{"formula": "tetragonal aluminium sulfide", "sg": "I41md", "case": "lattice fixed to that of Ga2S3", "xc": "LDA", "calculated direct band gap [eV]": 2.936, "expt.": "unstrained Al2S3 (P61): band gap = 4.1 eV"}
{"formula": "orthorhombic KLiO", "sg": "Cmce", "xc": "r²SCAN", "a-axis length [Å]": 8.585, "length of lattice vector b [Å]": 6.357, "cell parameter along the c axis [Å]": 6.392, "volumetric mass density [g/cm³]": 2.362, "average nearest-neighbour interatomic distance [Å]": 2.173, "shortest bond length from K to its first coordination sphere [Å]": 2.802}
{"formula": "rhombohedral MgSnAsSb", "sg": "R3m", "xc": "PET-OMat-S (machine-learned potential)", "remark": "without LO-TO splitting", "highest-frequency Γ mode without LO–TO splitting [1/cm]": 282}
{"formula": "TiTaCr4", "sg": "F-43m", "case": "+1% biaxial strain in the (110) plane", "xc": "HSE03+SOC", "cell volume per atom [A^3/atom]": 13.3}
{"formula": "SrAg5", "sg": "F-43m", "case": "at 2 GPa", "xc": "PET-OMat-S (machine-learned potential)", "minimum optical phonon frequency ω_min at the Γ point (imaginary modes negative) [1/cm]": 52.30}
{"formula": "2H-gallium(II) sulfide", "case": "P63/mmc starting geometry", "xc": "PBEsol+D3(BJ)", "cell volume per atom [A^3/atom]": 20.2, "expt.": "volume = 21.57 Å³/atom (diffraction)"}
{"formula": "CuAuAgIn", "sg": "I-4m2", "case": "on the lattice of PdAuAgIn", "xc": "HSE06", "calculated energy gap [eV]": 0.00}
{"formula": "CsTlTiCl5Br", "sg": "Imm2", "xc": "HSE06", "cell volume per atom [A^3/atom]": 31.6}
{"formula": "orthorhombic Ti3Ru", "sg": "Immm", "case": "under biaxial strain of -1% in the (001) plane", "xc": "GGA-PBEsol", "cell volume per atom [A^3/atom]": 15.0}
{"formula": "rhombohedral BiAlSe3", "sg": "R3m", "xc": "MACE-MPA-0+D3(BJ) (machine-learned potential)", "remark": "without LO-TO splitting", "highest-frequency Γ mode without LO–TO splitting [1/cm]": 307}
{"formula": "orthorhombic CsNiH", "sg": "Cmcm", "xc": "HSE06", "remark": "doubtful", "calculated direct band gap [eV]": 0.666}
{"formula": "Lu4S3O4", "sg": "Amm2", "xc": "SCAN+rVV10", "cell volume per atom [A^3/atom]": 15.6}
{"formula": "trigonal WMo3N4", "sg": "P3m1", "xc": "GGA-PBEsol", "remark": "without LO-TO splitting", "highest-frequency Γ mode without LO–TO splitting [1/cm]": 735}
{"formula": "rhombohedral Mg2Zn3S3Te2", "sg": "R3m", "xc": "r²SCAN", "volumetric mass density [g/cm³]": 4.040, "average nearest-neighbour interatomic distance [Å]": 2.435, "a-axis length [Å]": 4.090, "cell parameter along the c axis [Å]": 50.73, "mean bond length between the Mg site and its 4 nearest neighbours [Å]": 2.587}
{"formula": "orthorhombic PbSn2Te3", "sg": "Immm", "xc": "r²SCAN", "a-axis length [Å]": 4.544, "length of lattice vector b [Å]": 6.426, "cell parameter along the c axis [Å]": 13.64, "volumetric mass density [g/cm³]": 6.897, "average nearest-neighbour interatomic distance [Å]": 3.188}
{"formula": "monoclinic LaYMo2N6", "sg": "Pm", "case": "[001] axis strained uniaxially by -2.4%", "xc": "r²SCAN", "longest Y–X distance (X = first-shell neighbor) [Å]": 2.446, "mean lateral strain ε_lat [%]": 0.692}